{"formula": "NaCuSe", "sg": "P4/nmm", "case": "-2.4% uniaxial strain along [110]", "xc": "PBEsol", "length of lattice vector a [Å]": 3.996, "c [Å]": 6.838, "D_calc [g/cm³]": 5.036, "mean NN distance [Å]": 2.634, "shortest Se nearest-neighbour distance [Å]": 2.506, "maximum first-shell bond length around selenium [Å]": 2.506, "lab value": "unstrained NaCuSe (P4/nmm): a = 4.1, c = 6.82 Å (diffraction)"}
{"formula": "GeC3O8", "sg": "C2, No. 5", "xc": "r2SCAN", "length of lattice vector a [Å]": 5.919, "unit cell dimension b [Å]": 5.906, "c [Å]": 6.081, "D_calc [g/cm³]": 3.697, "mean NN distance [Å]": 1.405, "lattice angle β of the conventional cell [deg]": 90.09}
{"formula": "V2Ti2O7", "sg": "Ima2", "xc": "PBE+U", "length of lattice vector a [Å]": 10.37, "unit cell dimension b [Å]": 6.932, "c [Å]": 7.572}
{"formula": "HAsTe3", "sg": "R-3, No. 148", "case": "at 2 GPa", "xc": "PBE+D3(BJ)", "length of lattice vector a [Å]": 7.112, "c [Å]": 14.98, "D_calc [g/cm³]": 6.965, "mean NN distance [Å]": 2.354, "shortest As nearest-neighbour distance [Å]": 2.852, "maximum first-shell bond length around arsenic [Å]": 2.908}